Calculated properties

chalcopyrite copper aluminum diselenide, +1.5% (100) biaxial strain; DFT (r2SCAN); calculated E$_{gap}$ 1.46 eV; vs lab value: unstrained CuAlSe2 (I-42d): band gap 2.6 eV
magnesium boron nitride (Mg$_{3}$BN$_{3}$) (P4/mmm), +1.5% (100) biaxial strain; GLLB-SC; calculated E$_{gap}$ 1.81 eV
FeCo (Pnma), on the lattice of TiCo; DFT (PBEsol); calculated E$_{gap}$ 0.00 eV; vs lab value: unstrained FeCo (phase not stated): band gap 0 eV (metallic, no gap)
cubic perovskite PbMoO$_{3}$ (Pm$\bar{3}$m); hybrid DFT (HSE06); calculated E$_{gap}$ 0.00 eV
BaPb$_{3}$ (R$\bar{3}$m), -1.6% (0001) biaxial strain; DFT (r2SCAN); calculated E$_{gap}$ 0.00 eV; vs lab value: unstrained BaPb3 (R-3m): band gap 0 eV (a metal, no gap)
C$_{28}$H$_{30}$O$_{2}$S$_{2}$ (P$\bar{1}$), under an applied pressure of 4 GPa; DD-r²SCANH; calculated E$_{gap}$ 1.93 eV
TiSn$_{3}$S$_{8}$ (P3m1); HSE06+D3(BJ); calculated E$_{gap}$ 1.39 eV
Ti$_{2}$FePdAs$_{2}$ (I$\bar{4}$2d), under an applied pressure of 2.5 GPa; hybrid DFT (HSE06); calculated E$_{gap}$ 1.35 eV
PtF4 (I41md), +1.5% uniaxial strain along [110], other dimensions held; BEEF-vdW; calculated E$_{gap}$ 1.38 eV
LuVO3 (Pnma), at 15 GPa; OFR2; calculated E$_{gap}$ 0.00 eV
boron nitride (BN) (F$\bar{4}$3m); PBE0; calculated E$_{gap}$ 6.61 eV; vs lab value: band gap 6.0 eV (cubic)
Ba$_{2}$SrBr$_{6}$ (P$\bar{6}$2m); hybrid DFT (HSE06); calculated E$_{gap}$ 4.84 eV
CB$_{4}$Cl$_{6}$O (R3m), under an applied pressure of 1 GPa; GLLB-SC; calculated E$_{gap}$ 6.55 eV
Na$_{4}$Y$_{2}$ScInS$_{8}$ (C2/m), lattice parameters set to Na$_{4}$Y$_{2}$ScInSe$_{8}$ values; DFT (r2SCAN); calculated E$_{gap}$ 1.50 eV
MoW$_{2}$Se$_{3}$Te$_{3}$ (P3m1); PBEsol+DMFT; calculated E$_{gap}$ 0.00 eV
indium monosulfide (InS) (Pnnm); GLLB-SC; calculated E$_{gap}$ 2.91 eV; vs lab value: band gap 1.9 eV (orthorhombic)
Cd$_{3}$HgSSe$_{3}$ (Pm); hybrid DFT (HSE06); calculated E$_{gap}$ 1.19 eV
Ca$_{4}$Mg$_{2}$As$_{2}$BiSb (Cm); hybrid DFT (HSE06); calculated E$_{gap}$ 1.56 eV
TiMo$_{2}$TaTe$_{8}$ (P$\bar{6}$m2); r²SCAN+rVV10; calculated E$_{gap}$ 0.00 eV
C$_{20}$H$_{12}$N$_{4}$S$_{4}$ (C2/c), under an applied pressure of 2 GPa; GW (G₀W₀@r²SCAN); calculated E$_{gap}$ 2.51 eV
HgMg2S3 (P3m1); DFT (PBEsol); calculated E$_{gap}$ 1.01 eV
Sc$_{4}$S$_{3}$ (Cmmm); BLYP; calculated E$_{gap}$ 0.00 eV
MgGaAlSe$_{2}$TeS (P1), P1-ordered, unlike-pair fraction 67%; hybrid DFT (HSE06); calculated E$_{gap}$ 2.76 eV
ZnNbVO$_{6}$ (Cm), under uniaxial strain of -1% in the [100] direction; rSCAN; calculated E$_{gap}$ 2.74 eV
CaCuSb$_{2}$ (P4/nmm); DFT (r2SCAN); calculated E$_{gap}$ 0.00 eV
Zn$_{3}$CdHgSeTe$_{4}$ (Pm), under uniaxial strain of +3% in the [010] direction; DFT (LDA) (remark: doubtful: the gap is so narrow that the bands may be crossed or inverted); calculated E$_{gap}$ 0.05 eV
AlB2N2P (P3m1); hybrid DFT (HSE06); calculated E$_{gap}$ 1.03 eV
YZn$_{2}$In (Cmcm), lattice parameters set to YZn$_{2}$Al values; DFT (PBEsol); calculated E$_{gap}$ 0.00 eV
Nb$_{2}$CrRh (P4/mmm); LDA (VWN); calculated E$_{gap}$ 0.00 eV
C$_{4}$H$_{5}$N$_{3}$O$_{2}$ (P1), under an applied pressure of 4 GPa; HSE06+D3; calculated E$_{gap}$ 2.88 eV
MnI3 (P63/mcm); rMS-RPBEl; calculated E$_{gap}$ 0.00 eV
Sc2AuIn (P4/mmm); r²SCAN+SOC; calculated E$_{gap}$ 0.00 eV